DFT results

B2 ruthenium aluminide(110) slab in #221, d_slab = 10.5 Å; DFT (LDA); mean distance to the nearest neighbour: 2.545 Å; distance between the film's outermost nuclei: 8.344 Å; shortest distance between two atoms: 2.534 Å
orthorhombic CsO₃Cl(100) slab in #31, d_slab = 13.1 Å; HSE06@PBE; calculated smallest direct gap: 6.777 eV
cubic zinc sulfide(110) slab, d_slab = 9.5 Å; DFT (LDA); ionization potential: 6.06 eV [expt.: ionisation energy = 7.5 eV ((110) face, photoemission)]
MgZnSe2 in R-3m; revPBE+D3(BJ) (remark: doubtful); hole mass (harmonic mean over directions): 0.553 m_e
orthorhombic Al₂GaAs₃(010) slab in #44, d_slab = 6.1 Å; HSE06@PBE; calculated band gap: 0.98 eV
tetragonal Pt₂Ti₂GeSi in #115, P_{Ge} defect, substituted fraction x = 1/4; DFT-PBE; lattice constant a: 4.189 Å; lattice constant c: 5.929 Å; mean distance from the doped site to its 4 nearest neighbours: 2.557 Å; change in volume per atom: -0.667 %
cubic KSb₂ in #227, Va_{K}× defect, supercell of 24 atoms, under potassium-rich conditions; DFT (LDA) (remark: doubtful: it includes the strain energy of another functional's geometry); defect formation energy: 2.17 eV
β-silicon nitride in #176; LAK (remark: doubtful: it includes the strain energy of another functional's geometry); energy of formation: -1.28 eV per atom [expt.: formation enthalpy = -828 kJ/mol, or -1.226 eV/atom (powder, 298.15 K, fluorine combustion calorimetry)]
CaSiGe in R3m, (11-20) surface, 5.8 Å film; DFT-PBEsol; density of states within about 0.2 eV of the Fermi level: 0.734 states/eV per atom
trigonal LiCAF(112̄0) slab in #149, d_slab = 5.0 Å; PBE+D3 (remark: doubtful: it includes the strain energy of another functional's geometry); surface energy: 0.87 J/m²
GaSb in Cmc21, under -1% of biaxial strain in the (10-10) plane; DFT-PBEsol; lattice constant a: 4.264 Å; lattice constant b: 7.511 Å; lattice constant c: 7.026 Å
rock-salt LaSb in Fm-3m; rev-vdW-DF2 (remark: doubtful: it includes the strain energy of another functional's geometry); energy of formation: -1.28 eV per atom [expt.: formation enthalpy = -261.1 kJ/mol (300 K, direct-reaction isoperibol calorimetry)]